r²SCAN+rVV10 run on 9R-BaMnO3 (space group R-3m) finished: highest magnetic moment on any atom = 2.41 μ_B, saturation magnetic polarisation J_s = 0.00 T, magnetic energy difference ΔE = E_other − E_FM (lowest-energy other order) = -104 meV per magnetic atom [expt.: BaMnO3 (hexagonal, P63/mmc): ordered moment = 3 μB (for Mn, 1.8 K)]
hybrid DFT (HSE06) run on monoclinic MoO(OH) (space group No. 4) finished: highest magnetic moment on any atom = 1.28 μ_B, saturation magnetic polarisation J_s = 0.00 T, magnetic energy difference ΔE = E_other − E_FM (lowest-energy other order) = -215 meV per magnetic atom
DFT (r2SCAN) run on rhombohedral Li2CePt2As2 (space group No. 166) finished: highest magnetic moment on any atom = 0.91 μ_B, saturation magnetic polarisation J_s = 0.08 T, spin polarization ratio at the Fermi energy (absolute value) = 64 %, magnetic energy difference ΔE = E_other − E_FM (lowest-energy other order) = 13 meV per magnetic atom
r²SCAN+U run on monoclinic MnPd2O6 (space group No. 10) (remark: the magnetic order is undecided) finished: highest magnetic moment on any atom = 2.75 μ_B, saturation magnetic polarisation J_s = 0.36 T, magnetic energy difference ΔE = E_other − E_FM (lowest-energy other order) = 0.0 meV per magnetic atom
DFT (PBE) run on orthorhombic Cs2Cr3Se4 (space group No. 42) finished: highest magnetic moment on any atom = 3.11 μ_B, saturation magnetic polarisation J_s = 0.00 T, magnetic energy difference ΔE = E_other − E_FM (lowest-energy other order) = -199 meV per magnetic atom
DFT (r2SCAN) run on rhombohedral Fe3Co4Al (space group No. 166) finished: highest magnetic moment on any atom = 3.07 μ_B, saturation magnetic polarisation J_s = 1.91 T, spin polarization ratio at the Fermi energy (absolute value) = 89 %, magnetic energy difference ΔE = E_other − E_FM (lowest-energy other order) = 101 meV per magnetic atom
DFT (r2SCAN) run on tetragonal KAlC (space group No. 129) finished: highest magnetic moment on any atom = 0.10 μ_B, spin polarization ratio at the Fermi energy (absolute value) = 30 %
DFT (r2SCAN) run on tetragonal Gd2Ir3PtSi4 (space group No. 115) finished: highest magnetic moment on any atom = 7.11 μ_B, saturation magnetic polarisation J_s = 0.00 T, spin polarization ratio at the Fermi energy (absolute value) = 0.0 %, magnetic energy difference ΔE = E_other − E_FM (lowest-energy other order) = -18 meV per magnetic atom
r²SCAN+U run on orthorhombic Li2FeO3 (space group No. 36) finished: highest magnetic moment on any atom = 3.05 μ_B, saturation magnetic polarisation J_s = 0.00 T, magnetic energy difference ΔE = E_other − E_FM (lowest-energy other order) = -31 meV per magnetic atom
DFT (r2SCAN) run on LiAgFeF6 (space group Pc) finished: highest magnetic moment on any atom = 3.91 μ_B, saturation magnetic polarisation J_s = 0.43 T, magnetic energy difference ΔE = E_other − E_FM (lowest-energy other order) = 4 meV per magnetic atom
r²SCAN+rVV10 run on CsMnCl3 (space group P63/mmc) finished: highest magnetic moment on any atom = 4.40 μ_B, saturation magnetic polarisation J_s = 0.00 T, magnetic energy difference ΔE = E_other − E_FM (lowest-energy other order) = -45 meV per magnetic atom
r²SCAN+U run on cubic RbMnCrF6 (space group No. 216) finished: highest magnetic moment on any atom = 4.26 μ_B, saturation magnetic polarisation J_s = 0.70 T, magnetic energy difference ΔE = E_other − E_FM (lowest-energy other order) = 8 meV per magnetic atom
DFT (r2SCAN) run on Li2Ni3H4 (space group I4/mmm) finished: highest magnetic moment on any atom = 0.34 μ_B, saturation magnetic polarisation J_s = 0.00 T, spin polarization ratio at the Fermi energy (absolute value) = 0.0 %, magnetic energy difference ΔE = E_other − E_FM (lowest-energy other order) = -5.4 meV per magnetic atom
DFT (PBE) run on cubic Laves phase LuCo2 (space group Fd-3m) finished: highest magnetic moment on any atom = 1.18 μ_B, saturation magnetic polarisation J_s = 0.51 T, spin polarization ratio at the Fermi energy (absolute value) = 65 %, magnetic energy difference ΔE = E_other − E_FM (lowest-energy other order) = 30 meV per magnetic atom
r²SCAN+U run on RbFeF4 (space group I-42m) (remark: the magnetic order is undecided) finished: highest magnetic moment on any atom = 3.86 μ_B, saturation magnetic polarisation J_s = 0.48 T, magnetic energy difference ΔE = E_other − E_FM (lowest-energy other order) = 0.0 meV per magnetic atom
DFT (r2SCAN) run on monoclinic RuP2O7 (space group No. 4) finished: highest magnetic moment on any atom = 1.13 μ_B, saturation magnetic polarisation J_s = 0.00 T, magnetic energy difference ΔE = E_other − E_FM (lowest-energy other order) = -16 meV per magnetic atom
DFT (r2SCAN) run on tetragonal NiPt2Zn (space group No. 123) finished: highest magnetic moment on any atom = 0.89 μ_B, saturation magnetic polarisation J_s = 0.26 T, spin polarization ratio at the Fermi energy (absolute value) = 37 %
DFT (r2SCAN) run on YCr4P2 (space group P42/mnm) finished: highest magnetic moment on any atom = 2.76 μ_B, saturation magnetic polarisation J_s = 0.00 T, spin polarization ratio at the Fermi energy (absolute value) = 0.0 %, magnetic energy difference ΔE = E_other − E_FM (lowest-energy other order) = -314 meV per magnetic atom
r²SCAN+U run on tetragonal LiFeO2 (space group No. 115) finished: highest magnetic moment on any atom = 3.71 μ_B, saturation magnetic polarisation J_s = 0.00 T, magnetic energy difference ΔE = E_other − E_FM (lowest-energy other order) = -274 meV per magnetic atom [expt.: LiFeO2 (tetragonal, I41/amd): ordered moment = 4.5 μB (for Fe, 77 K)]
r²SCAN+rVV10 run on V2SI2 (space group I4/mmm) finished: highest magnetic moment on any atom = 2.26 μ_B, saturation magnetic polarisation J_s = 0.00 T, magnetic energy difference ΔE = E_other − E_FM (lowest-energy other order) = -160 meV per magnetic atom
r²SCAN+U run on orthorhombic Ca2CrVO6 (space group No. 46) finished: highest magnetic moment on any atom = 2.31 μ_B, saturation magnetic polarisation J_s = 0.00 T, magnetic energy difference ΔE = E_other − E_FM (lowest-energy other order) = -98 meV per magnetic atom
DFT (r2SCAN) run on Mn6ZnInC2 (space group Fm-3m) finished: highest magnetic moment on any atom = 3.07 μ_B, saturation magnetic polarisation J_s = 0.00 T, spin polarization ratio at the Fermi energy (absolute value) = 0.0 %, magnetic energy difference ΔE = E_other − E_FM (lowest-energy other order) = -22 meV per magnetic atom
r²SCAN+rVV10 run on monoclinic Mo2(OH)Cl5 (space group No. 6) finished: highest magnetic moment on any atom = 1.42 μ_B, saturation magnetic polarisation J_s = 0.00 T
DFT (r2SCAN) run on orthorhombic YMn2AsN (space group No. 63) finished: highest magnetic moment on any atom = 2.89 μ_B, saturation magnetic polarisation J_s = 0.00 T, spin polarization ratio at the Fermi energy (absolute value) = 0.0 %, magnetic energy difference ΔE = E_other − E_FM (lowest-energy other order) = -262 meV per magnetic atom
DFT (r2SCAN) run on triclinic NbPdP8 (space group No. 2) finished: highest magnetic moment on any atom = 0.85 μ_B, saturation magnetic polarisation J_s = 0.00 T, spin polarization ratio at the Fermi energy (absolute value) = 0.0 %, magnetic energy difference ΔE = E_other − E_FM (lowest-energy other order) = -32 meV per magnetic atom
DFT (PBE) run on tetragonal Gd6Mg2Zn (space group No. 139) finished: highest magnetic moment on any atom = 7.27 μ_B, saturation magnetic polarisation J_s = 2.03 T, spin polarization ratio at the Fermi energy (absolute value) = 28 %, magnetic energy difference ΔE = E_other − E_FM (lowest-energy other order) = 5 meV per magnetic atom
r²SCAN+rVV10 run on tetragonal Cu3Cl4 (space group No. 121) (remark: the magnetic order is undecided) finished: highest magnetic moment on any atom = 0.25 μ_B, saturation magnetic polarisation J_s = 0.08 T, spin polarization ratio at the Fermi energy (absolute value) = 81 %, magnetic energy difference ΔE = E_other − E_FM (lowest-energy other order) = 3.6 meV per magnetic atom
DFT (PBE) run on orthorhombic GdScCu4 (space group No. 51) finished: highest magnetic moment on any atom = 6.99 μ_B, saturation magnetic polarisation J_s = 0.00 T, spin polarization ratio at the Fermi energy (absolute value) = 0.0 %, magnetic energy difference ΔE = E_other − E_FM (lowest-energy other order) = -5 meV per magnetic atom
r²SCAN+U run on orthorhombic RbFeO2 (space group No. 33) finished: highest magnetic moment on any atom = 3.67 μ_B, saturation magnetic polarisation J_s = 0.00 T, magnetic energy difference ΔE = E_other − E_FM (lowest-energy other order) = -334.5 meV per magnetic atom [expt.: RbFeO2 (Pbca): ordered moment = 3.925 μB (for Fe, neutron powder diffraction)]
r²SCAN+rVV10 run on monoclinic VCl4 (space group No. 10) finished: highest magnetic moment on any atom = 0.96 μ_B, saturation magnetic polarisation J_s = 0.00 T, magnetic energy difference ΔE = E_other − E_FM (lowest-energy other order) = -2 meV per magnetic atom
r²SCAN+U run on rhombohedral LaCrO3 finished: highest magnetic moment on any atom = 2.36 μ_B, saturation magnetic polarisation J_s = 0.00 T [expt.: LaCrO3 (perovskite, Pnma): ordered moment = 2.8 μB (for Cr)]
r²SCAN+rVV10 run on monoclinic Rb2TaBr4F2 (space group No. 12) finished: highest magnetic moment on any atom = 0.33 μ_B, saturation magnetic polarisation J_s = 0.00 T, magnetic energy difference ΔE = E_other − E_FM (lowest-energy other order) = -7 meV per magnetic atom